[PET-OMat-S (machine-learned potential)] Pb7SnS8 [P4/mmm]: cell volume per atom = 26.8 A^3/atom
[LDA] SrIn5 [F-43m] (remark: doubtful): electronic density of states near the Fermi level (within about 0.2 eV) = 0.498 states/eV per atom
[r2SCAN] TiNb5W2Al4 [I4mm]: cell volume per atom = 16.6 A^3/atom
[HSE06] RbKLiTiOF5 [Imm2] (remark: without LO-TO splitting): highest-frequency Γ mode without LO–TO splitting = 913 cm⁻¹
[r2SCAN+D3(BJ)-ATM] LuP2O4Cl [P4/mmm]: cell volume per atom = 12.5 A^3/atom
[PBEsol] Cd7S2Se2Te3 [R3m], on the lattice of Hg7S2Se2Te3: average nearest-neighbour interatomic distance = 2.648 Å, ⟨d⟩ from the Cd site to its 4 NNs = 2.700 Å
[r2SCAN] Ag2HgZrS2TeSe [P1]: ρ_calc = 5.862 g/cm^3, average nearest-neighbour interatomic distance = 2.531 Å, lattice parameter a = 6.005 Å, unit cell dimension b = 6.034 Å, unit-cell parameter c = 7.383 Å, ⟨d⟩ from the Zr site to its 4 NNs = 2.547 Å
[r2SCAN+D3(BJ)-ATM] La2HfZrO7 [Cm]: theoretical energy band gap = 4.59 eV
[optB88-vdW] Mo3Ir [P2/m]: electronic density of states near the Fermi level (within about 0.2 eV) = 0.975 states/eV per atom, average electron speed at the Fermi level = 4.194 10⁵ m/s
[AM05] CuZn2GaTe4 [I-42m], +1.6% biaxial strain in the (100) plane, other dimensions held: strain energy Es = 4.557 meV per atom, average of the two in-plane principal stresses (tension taken as positive) = 1.641 GPa
[r2SCAN0] Hg6SeTe5 [P3m1], on the lattice of Cd6SeTe5: theoretical direct band gap = 0.573 eV
[r2SCAN] PdCoO2 delafossite, +1.5% uniaxial strain along [1-100]: theoretical energy band gap = 0.00 eV [experiment: unstrained PdCoO2 (R-3m): band gap = 0 eV (a metal, no gap)]
[HSE06+D3(BJ)] Pt3S2Se4 [P-3m1] (remark: doubtful: it relaxed to a cell whose proportions differ from the given one's by over 8%): cell volume per atom = 18.3 A^3/atom
[PET-OMAD-S (machine-learned potential)] Ba2NaIn [Fm-3m] (remark: without LO-TO splitting): highest-frequency Γ mode without LO–TO splitting = 123 cm⁻¹
[PBEsol+SOC] Rb2NbMnF6 [Fm-3m]: highest spin moment of any atom = 4.439 μ_B, largest orbital moment magnitude on any atom = 0.072 μ_B
[HSE06+D3(BJ)] Re2MoS4Se2 [P-6m2]: electronic density of states near the Fermi level (within about 0.2 eV) = 0.329 states/eV per atom, spin polarisation in the vicinity of the Fermi level = 81.71 %, highest spin moment of any atom = 0.754 μ_B
[MN15] Mg2HgP2 [P3m1]: theoretical energy band gap = 2.39 eV
[PET-OMAD-S (machine-learned potential)] SrIr3Ga2 [P6/mmm]: elastic tensor component C44 = 82.91 GPa, Voigt-Reuss-Hill Poisson ratio ν_VRH = 0.295, polycrystalline longitudinal sound velocity = 4.567 km/s, transverse sound velocity vt of the polycrystalline aggregate = 2.462 km/s, θD from the mean sound velocity = 315.9 K
[SevenNet-0 (machine-learned potential)] In3N2P [P3m1]: cell volume per atom = 19.1 A^3/atom
[HSE06] Mn3Ir [Pm-3n] (remark: not the ground state): magnetic moment per atom = 3.42 μ_B/atom
[PET-OMAD-S (machine-learned potential)] NbIr [P4/mmm], +1.6% biaxial strain in the (110) plane, other dimensions held: strain energy Es = 13.62 meV per atom, average of the two in-plane principal stresses (tension taken as positive) = 8.401 GPa
[r2SCAN] ordered Ga0.75Al0.25Sb [Amm2] (remark: without LO-TO splitting): highest-frequency Γ mode without LO–TO splitting = 324 cm⁻¹
[r2SCAN] Hf2TiAl [P4/mmm]: phonon contribution to the basal-plane electrical resistivity at room temperature = 45.06 micro-ohm cm, c-axis electron-phonon resistivity at room temperature = 46.01 micro-ohm cm, electron-phonon coupling constant λ = 0.476, 300 K electron mean free path = 3.313 nm
[HSE06] InAl5As3Sb3 [P3m1]: cell volume per atom = 27.0 A^3/atom
[PBEsol] InTl2 [I4/mmm]: ρ_calc = 10.53 g/cm^3, average nearest-neighbour interatomic distance = 3.346 Å, lattice parameter a = 3.346 Å, unit-cell parameter c = 14.75 Å, ⟨d⟩ from the Tl site to its 13 NNs = 3.510 Å
[r2SCAN] ordered Ba0.75Ca0.25Te [P4/mmm]: static k value = 16.9
[BEEF-vdW] Hf6NiSb2 [P-62m]: cell volume per atom = 20.7 A^3/atom
[r2SCAN] Ta2CuAl [I4/mmm]: formation enthalpy = -0.12 eV per atom
[AFQMC] KHCl2 [R-3m]: cohesive energy (E_coh) = 2.863 eV per atom
[HSE12s] Cu2SnTe3 [Imm2], +0.8% biaxial strain in the (001) plane: cell volume per atom = 29.4 A^3/atom
[optB88-vdW] zinc selenide (ZnSe), at 2 GPa: theoretical energy band gap = 1.18 eV [experiment: ZnSe (F-43m) at ambient pressure: band gap = 2.7 eV (bulk)]
[optB88-vdW] Zr6Al3CN2 [C2/m]: electronic density of states near the Fermi level (within about 0.4 eV) = 0.377 states/eV per atom